DFT results

hexagonal Pd$_{2}$Si [P6$_{3}$/mmc] by PET-OMat-S (machine-learned potential) → volume per atom 14.4 Å3/atom [experiment: Pd2Si (P-62m): volume = 13.94 Å³/atom (diffraction)]
TiSn2TaO6 [Fm-3m] by r2SCAN meta-GGA → volume per atom 12.7 Å3/atom
monoclinic YLiGa [C2/m] by DFT (PBEsol) (remark: doubtful: two programs disagree under PBEsol) → volume per atom 20.1 Å3/atom
Hg2CdSTe2 [I-4m2] by vdW-DF2 → volume per atom 34.6 Å3/atom
hexagonal YTi$_{3}$N$_{4}$ [P6$_{3}$/mmc] by PET-OMAD-S (machine-learned potential) → volume per atom 10.3 Å3/atom
trigonal BaCa$_{2}$MgSi$_{2}$O$_{8}$ [P-3m1] by SevenNet-0 (machine-learned potential) → volume per atom 12.8 Å3/atom [experiment: BaCa2MgSi2O8 (P-3): volume = 12.38 Å³/atom (diffraction)]
rhombohedral PtPdSi$_{2}$ [R3m] by DFT (PBEsol) → volume per atom 14.3 Å3/atom
cubic HfNbF$_{6}$ [Fm-3m] by SevenNet-0 (machine-learned potential) → volume per atom 19.0 Å3/atom